First-principles data

| Formula | Symmetry | System | Method | Remark | Result | expt. |
|---|---|---|---|---|---|---|
| Au6BaGe | No. 166 | - | TM | doubtful: it includes the strain energy of another functional's geometry | heat of formation -0.17 eV atom⁻¹ | - |
| InGa5TeSe3S2 | Cm | - | r2SCAN+D3(BJ) | - | hole effective mass mh* harmonically averaged over directions 0.361 m_0; mixing enthalpy with respect to Cm InGa5TeSe5 and Cm InGa5TeS5 0.657 meV per atom | - |
| A15 PtTa3 | - | - | EAM (force field) | - | Poisson's ratio (Hill) 0.368; polycrystalline longitudinal sound velocity 3.808 km s⁻¹; transverse elastic wave velocity in the polycrystal 1.739 km s⁻¹; Debye temperature from elastic constants 222.2 K | - |
| C4GeSi4Sn | No. 8 | C_Si^{0} defect (4-fold site), 30-atom host supercell | r2SCAN-L | doubtful: the cells may differ in a second way, such as a distortion that only some of them made, so their differences needn't come from the stated change | DOS within ~0.4 eV of EF 0.097 states/eV per atom | - |
| NiPd3Se8 | No. 12 | Cl_Se defect (site 2 of 3), 1 of 24 replaced | rVV10 | - | DOS within ~0.4 eV of EF 0.478 states/eV per atom | - |
| Cs2H5N | No. 8 | - | PBEsol | - | calculated energy gap 2.89 eV | - |
| A-type yttrium oxide | - | Na_Y defect, 1 of 18 replaced | LDA | doubtful: it includes the strain energy of another functional's geometry | energy of substitution 9.01 eV | - |
| Ti2TaSb | P42/mmc | - | HSE06 | - | DOS within ~0.4 eV of EF 1.030 states/eV per atom | - |
| ScNbN2 | P63/mmc | (11-20) surface, 6.1 Å film | PBEsol | - | work function Φ 3.26 eV | - |
| Ag2MgS4Ti | No. 82 | - | PBEsol | - | heat of formation -0.84 eV atom⁻¹ | - |
| GeO3Sn | No. 148 | 2D sheet, 2 ML | vdW-DF | - | conduction band minimum below the vacuum level 2.47 eV | - |
| BaAg2CuF8 | I-4 | neutral Ag vacancy (4-fold site), 24-atom cell, from the pure elements | r2SCAN | doubtful | formation energy 4.28 eV | - |
| AsSc4Se4 (110) | No. 87 | 12.0 Å thick film | r2SCAN | - | γ_surf 0.93 J m⁻² | - |
| Ti3NSe | Cmcm | (110) surface, 12.2 Å film | r2SCAN | - | γ_surf 1.66 J m⁻² | - |
| barium iridate (BaIrO3) | No. 186 | (11-20) facet, 11.4 Å thick film | r2SCAN+D3(BJ) | - | DOS within ~0.2 eV of EF 0.399 states/eV per atom | - |
| Cd3S2Se (010) | No. 9 | 3.6 Å thick film | HSEsol | - | ionisation energy 6.32 eV | - |
| LaMo2O8Y | No. 119 | - | MS0 | - | magnetic moment 0.17 Bohr magnetons per atom | - |
| AlCo3 | No. 187 | - | WC | - | DOS within ~0.2 eV of EF 0.769 states/eV per atom; mean Fermi speed 3.117 10⁵ m/s; electron spin polarization in an energy window around EF -25.96 %; highest spin moment of any atom 1.595 μ_B | - |
| brownmillerite barium indate | - | Tl_In defect (4-fold site), 12.5% Tl doping | LMBJ | - | calculated maximum gap around the Fermi energy 2.452 eV; calculated HOMO-LUMO gap 2.452 eV | Ba2In2O5 (Ima2): optical gap 2.94 eV (at an unstated temperature, by diffuse reflectance spectroscopy, on a polycrystal) |
| HfO6ScTa (100) | No. 102 | 4.8 Å thick film | r2SCAN | - | γ_surf 1.29 J m⁻² | - |
| Mg3LaY2Ir3 | Amm2 | - | vdW-DF-C09 | - | DOS within ~0.2 eV of EF 0.511 states/eV per atom | - |
| TlInBr3 | R3 | Cd substituting for In (site 2 of 2), 1 in 6 | DD-r2SCANH | - | calculated maximum gap around the Fermi energy 0.517 eV; calculated HOMO-LUMO gap 0.000 eV | - |
| chromium diarsenide (CrAs2) | No. 36 | - | PET-OMat-S (machine-learned potential) | - | volume per atom 15.4 Å^3/atom | - |
| Al2Ru3TaTi4 | No. 99 | - | r2SCAN | - | length of lattice vector a 3.046 Å; cell parameter along the c axis 16.48 Å; calculated density 7.923 g/cm^3; average distance from each atom to its closest neighbor 2.667 Å; shortest nearest-neighbor distance 2.604 Å | - |